Within r2SCAN+D3(BJ), Zr2HfS2Te4 [Cm, monoclinic] is found to have a formation energy from the elements of -1.3 eV atom⁻¹.
Si2S3O [C2, monoclinic] was studied in HSE06, where its formation energy from the elements equals -1.2 eV atom⁻¹.
avogadrite (potassium fluoroborate) was studied in LDA (remark: doubtful: it includes the strain energy of another functional's geometry), where its formation energy from the elements equals -3.2 eV atom⁻¹. When it is measured, the formation enthalpy is -1882 kJ/mol (298.15 K, National Bureau of Standards critical evaluation of thermochemical measurements).
Within HSE06, W2SrO6 [C2/m, monoclinic] is found to have a formation energy from the elements of -2.4 eV atom⁻¹.
Cs2SrZn2S4 [C2/m] was studied in MACE-MPA-0 (machine-learned potential), where its formation energy from the elements equals -1.3 eV atom⁻¹.
CuAu-ordered CuInS2 [P-4m2] was studied in PBEsol, where its formation energy from the elements equals -0.5 eV atom⁻¹. Experiment gives CuInS2 (I-42d) a formation enthalpy of -222 kJ/mol, or -0.574 eV per atom (give or take 0.034, from 902 to 1,110 K, by Knudsen-cell mass spectrometry).
Within rev-vdW-DF2, GeSb2Se4 [R3m, rhombohedral] is found to have a formation energy from the elements of -0.2 eV atom⁻¹.
Within r²SCAN, SnZnIrSr [R3m, rhombohedral] is found to have a formation energy from the elements of -0.5 eV atom⁻¹.
Within LDA, CdAt2 [R-3m, rhombohedral] is found to have a formation energy from the elements of -0.6 eV atom⁻¹.
Ir4Ti4SiGe3 [Pm, monoclinic] was studied in SevenNet-l3i5 (machine-learned potential), where its formation energy from the elements equals -0.8 eV atom⁻¹.
Within r²SCAN, Au2Y2Mg3 [Cmmm, orthorhombic] is found to have a formation energy from the elements of -0.5 eV atom⁻¹.
Within MACE-MPA-0 (machine-learned potential), Pd4Si [Fdd2, orthorhombic] is found to have a formation energy from the elements of -0.4 eV atom⁻¹.
Within PBEsol, GaZnAu4Ce [I-4m2, tetragonal] is found to have a formation energy from the elements of -0.5 eV atom⁻¹.
lutetium phosphate [P4/nbm, tetragonal] was studied in PBEsol, where its formation energy from the elements equals -3.0 eV atom⁻¹. When LuPO4 (I41/amd) is measured, the formation enthalpy is -1956 kJ/mol (powder, 298.15 K, oxide-melt solution calorimetry).
Within LDA, ordered Ge0.5Si0.5O2 [P-42_1m, tetragonal] (remark: doubtful: it includes the strain energy of another functional's geometry) is found to have a formation energy from the elements of -2.5 eV atom⁻¹.
Within rev-vdW-DF2, a nanosheet of MoNbSe2Te2 [Cm, monoclinic] (1 layer) is found to have a formation energy from the elements of -0.4 eV atom⁻¹.
Within PBEsol, Sc4ZnC2Bi [P-6m2, hexagonal] is found to have a formation energy from the elements of -0.6 eV atom⁻¹.
W2S2TeSe [Imm2, orthorhombic] was studied in r2SCAN+D3(BJ), where its formation energy from the elements equals -0.6 eV atom⁻¹.
Within LDA, Al5NP4 [I-4] (remark: doubtful: it includes the strain energy of another functional's geometry) is found to have a formation energy from the elements of -0.7 eV atom⁻¹.
HfCuMgO4 [Imma, orthorhombic] was studied in MACE-MPA-0 (machine-learned potential), where its formation energy from the elements equals -2.4 eV atom⁻¹.
Within PBEsol, Ba3IrO6 [C2/m] is found to have a formation energy from the elements of -2.1 eV atom⁻¹.
Within PBEsol, Ga8P4AsNSb2 [Cm, monoclinic] is found to have a formation energy from the elements of -0.2 eV atom⁻¹.
In2GeSTe2 [P3m1, trigonal] was studied in PET-OMAD-S (machine-learned potential), where its formation energy from the elements equals -0.3 eV atom⁻¹.
Within PBEsol, Pt2BaP3 [P2_1/c, monoclinic] is found to have a formation energy from the elements of -0.9 eV atom⁻¹.
Within r²SCAN, Y2CrFe3Co2C2 [Fmmm] (remark: doubtful: the cell isn't fully relaxed) is found to have a formation energy from the elements of 0.1 eV atom⁻¹.
Within r²SCAN, Pd3NiPt4Ge4 [I-42m, tetragonal] is found to have a formation energy from the elements of -0.4 eV atom⁻¹.
Within WC, Ti2Pt12ZnGa [I4/mmm] (remark: doubtful: it includes the strain energy of another functional's geometry) is found to have a formation energy from the elements of -0.7 eV atom⁻¹.
Within r²SCAN, CuAuLa2 [Pmn2_1, orthorhombic] is found to have a formation energy from the elements of -0.5 eV atom⁻¹.
Within r²SCAN, stillwellite-type SrBPO5 [P3221] is found to have a formation energy from the elements of -3.0 eV atom⁻¹.
Within r²SCAN, Pd4Pt3CuFe [Fmm2, orthorhombic] is found to have a formation energy from the elements of -0.2 eV atom⁻¹.
Within HSE06, Sn4Cu [P4/nbm, tetragonal] (remark: doubtful: it includes the strain energy of another functional's geometry) is found to have a formation energy from the elements of 0.1 eV atom⁻¹.
Within GAM, Ag3AuCu [C2/c, monoclinic] (remark: doubtful: it includes the strain energy of another functional's geometry) is found to have a formation energy from the elements of 0.1 eV atom⁻¹.